| Formula | Symmetry | Case | Method | Remark | Mean atomic volume [Å³/atom] | measured |
|---|---|---|---|---|---|---|
| InAlP2 | P3m1 | - | PBE | - | 23.5 | - |
| NiPtGeSi | Pm, No. 6 | - | PET-OMat-S (machine-learned potential) | - | 14.6 | - |
| SnGe₃HfSiN₈ | Pm, No. 6 | uniaxial strain ∥ [100]: +0.75% | PBE | - | 13.8 | - |
| GeAsSbSe₄ | R3m, No. 160 | - | vdW-DF-C09 | - | 23.6 | - |
| magnesium copper oxide (Mg₃CuO₄) | Pm3̄m, No. 221 | (001)-plane biaxial strain: -1% | PBEsol | - | 9.2 | - |
| L12 ScAl3 | Pm-3m | - | SevenNet-0 (machine-learned potential) | - | 17.5 | - |
| CuZr | Pm-3m | - | EAM (force field) | - | 16.7 | - |
| Ba2LaRuO6 | P-1 | +1% uniaxial strain along [100] | SevenNet-0 (machine-learned potential) | doubtful | 16.1 | unstrained Ba2LaRuO6 (P-1): volume = 15.59 Å³/atom (diffraction) |
| In8TeSSe6 | R3m | -2% biaxial strain in the (0001) plane | PET-OMat-S+D3(BJ) (machine-learned potential) | - | 29.0 | - |
| Sr2TiSnO6 | Pmm2 | at 2.5 GPa | PET-OMat-S (machine-learned potential) | - | 13.0 | - |
| lanthanum aluminum oxide (LaAlO₃) | I4/mcm, No. 140 | uniaxial strain ∥ [001]: +1% | PBE | - | 11.1 | unstrained LaAlO3 (Pm-3m): volume = 11.08 Å³/atom (diffraction) |
| cadmium gallium oxide (Cd₃Ga₂O₆) | R3m, No. 160 | - | LDA | - | 12.8 | - |
| lead magnesium selenide (PbMg₅Se₆) | P3m1, No. 156 | - | MACE-MPA-0 (machine-learned potential) | - | 29.1 | - |
| Sr-Ca-Hg-Sn compound SrCa₃Hg₂Sn₂ | P4̄m2, No. 115 | uniaxial strain ∥ [001]: +1.5% | PET-MAD-S 1.6 (machine-learned potential) | - | 29.3 | - |
| ZrSnS3Se | P3m1 | +1.5% biaxial strain in the (0001) plane | r2SCAN+D3(BJ) | - | 24.2 | - |
| neodymium nickel germanide (NdNi₂Ge₂) | I4/mmm, No. 139 | - | PET-OMat-S (machine-learned potential) | - | 16.9 | - |